{"formula": "Mn₂AlB₂ MAB phase", "xc": "optB88-vdW", "density of states within about 0.2 eV of the Fermi energy [states/eV per atom]": 0.539, "spin polarization ratio near the Fermi energy [%]": 13.22, "max. atomic spin moment m_s [μB]": 0.310, "experiment": "ordered moment = 0.71 μB (for Mn, 1.6 K, neutron powder diffraction)"}
{"formula": "Ca8 Co1", "sg": "Fm3̄m, No. 225", "case": "uniaxial strain ε = -0.75% along [110]", "xc": "r²SCAN", "remark": "doubtful", "density of states within about 0.2 eV of the Fermi energy [states/eV per atom]": 0.752}
{"formula": "Co3 Mo1 Ru6", "sg": "P3m1, No. 156", "case": "ε_biax = +3% in the (101̄0) plane", "xc": "r²SCAN", "remark": "doubtful: the cells may differ in a second way, such as a distortion that only some of them made, so their differences needn't come from the stated change", "density of states within about 0.2 eV of the Fermi energy [states/eV per atom]": 0.878, "spin polarization ratio near the Fermi energy [%]": -20.30, "max. atomic spin moment m_s [μB]": 2.082}
{"formula": "B1 Se4 Y5", "sg": "I4/m, No. 87", "xc": "GGA-PBEsol", "density of states within about 0.2 eV of the Fermi energy [states/eV per atom]": 0.329, "Hill-averaged shear modulus G_H [GPa]": 52.71, "polycrystalline Young's modulus (Hill) [GPa]": 130.5, "single-crystal elastic constant C11 [GPa]": 171.9, "single-crystal elastic constant C12 [GPa]": 43.44, "single-crystal elastic constant C13 [GPa]": 24.13}